DFT results

orthorhombic PdAu₂SiSe₄ in Ibam, no. 72
functional: r2SCAN+rVV10
volume: 24 Å³/atom

trigonal Li₂Ni₃Co₃TiO₉ in P31m, no. 157
functional: r2SCAN
volume: 9 Å³/atom

cubic AlP₃N₆ in Ia3̄, no. 206
functional: r2SCAN
volume: 8 Å³/atom

orthorhombic CaPtGa in Pnma, no. 62
functional: r2SCAN
volume: 20 Å³/atom
observed: volume 20.14 Å³/atom (diffraction)